Calculated properties

DFT (r2SCAN) run on gersdorffite-P213 (AsNiS) (remark: the magnetic order is undecided) finished: net magnetic moment = 0.06 μB per atom
DFT (r2SCAN) run on NbRe (space group Cmmm, No. 65) finished: net magnetic moment = 0.00 μB per atom
DFT (r2SCAN) run on K2TeS3 (space group P21/c) finished: net magnetic moment = 0.00 μB per atom
DFT (PBEsol) run on CoSiTi (space group Pnma, No. 62) finished: net magnetic moment = 0.00 μB per atom
r2SCAN+rVV10 run on ThWSi2 (space group Pnma) finished: net magnetic moment = 0.00 μB per atom
vdW-DF-cx run on 1T-TiSe2 (space group P-3m1) finished: net magnetic moment = 0.00 μB per atom
r2SCAN+rVV10 run on CoNi8 (space group I4/mmm, No. 139) finished: net magnetic moment = 0.87 μB per atom
HSEsol run on FeGe3Lu8O20 (space group P1, No. 1) finished: net magnetic moment = 0.00 μB per atom
r2SCAN+rVV10 run on Ga2O6Sr3 (space group P1, No. 1) finished: net magnetic moment = 0.00 μB per atom
DFT (r2SCAN) run on Ba2CdP2 (space group Cmc21) finished: net magnetic moment = 0.00 μB per atom
DFT (r2SCAN) run on Be2CuGaTe4 (space group I-42m, No. 121) finished: net magnetic moment = 0.00 μB per atom
DFT (r2SCAN) run on FeNi4 (space group I4/m, No. 87) finished: net magnetic moment = 1.16 μB per atom [lab value: Fe0.2Ni0.8 (alloy, Fm-3m): saturation moment per atom = 1.06 μB (magnetization below 5 K)]
DFT (PBEsol) run on CrGe2 (space group P6_222, No. 180) finished: net magnetic moment = 0.00 μB per atom
HSE06+D3 run on BiInSe3 (space group R3m) finished: net magnetic moment = 0.00 μB per atom
hybrid DFT (HSE06) run on Ag2S (space group Cmcm) finished: net magnetic moment = 0.00 μB per atom
DFT (r2SCAN) run on Ni5Zn (space group Cmmm) finished: net magnetic moment = 0.46 μB per atom
r2SCAN+rVV10 run on SbSe4U (space group P2_1/m, No. 11) (remark: the magnetic order is undecided) finished: net magnetic moment = 0.00 μB per atom
DFT (r2SCAN) run on O8P2RbTa (space group C2/m, No. 12) finished: net magnetic moment = 0.00 μB per atom
DFT (r2SCAN) run on In2P4SnZn (space group I-42m, No. 121) finished: net magnetic moment = 0.00 μB per atom
DFT (r2SCAN) run on As4Si3 (space group P-43m, No. 215) finished: net magnetic moment = 0.00 μB per atom
r2SCAN+rVV10 run on BiO4Sb (space group P2_1/c, No. 14) finished: net magnetic moment = 0.00 μB per atom
r2SCAN+rVV10 run on Ag12AuIn12Se36Zn11 (space group Cm, No. 8) finished: net magnetic moment = 0.00 μB per atom
r2SCANh run on In5SnSb3Te (space group P1) finished: net magnetic moment = 0.00 μB per atom
DFT (r2SCAN) run on DyCr4Al8 (space group I4/mmm) (remark: 4f moments left out) finished: net magnetic moment = 0.00 μB per atom